Computed values

CrMnPSb [P3m1] by DFT-PBE => net magnetic moment μ 1.24 μB per atom
ordered MnSe0.25Te0.75 [P4mm, #99], biaxial ε∥ = -0.5%, (001) plane by DFT-PBE => net magnetic moment μ 0.00 μB per atom
As2ScV [R-3m, #166], biaxial ε∥ = -0.8%, (0001) plane by DFT-PBE => net magnetic moment μ 0.42 μB per atom
Cs2I6MnPt [P-3m1, #164] by DFT-PBEsol => net magnetic moment μ 0.33 μB per atom
CoCuIn [P3m1, #156] by optB88-vdW => net magnetic moment μ 0.00 μB per atom
CuIn2GeO6 [P-6m2], +3% biaxial strain in the (11-20) plane by DFT (LDA) => net magnetic moment μ 0.10 μB per atom
CrGe3La [P6_3/mmc, #194], uniaxial strain ε = +3% along [11-20] by DFT-PBE => net magnetic moment μ 0.26 μB per atom; vs expt.: unstrained CrGe3La (hexagonal, P63/mmc): saturation moment per atom = 0.25 μB
NiPt [R-3m, #166], external pressure of 1.5 GPa by DFT-r2SCAN => net magnetic moment μ 0.57 μB per atom; vs expt.: Ni0.5Pt0.5 (alloy, Fm-3m) at ambient pressure: saturation moment per atom = 0.22 μB (average moment per atom)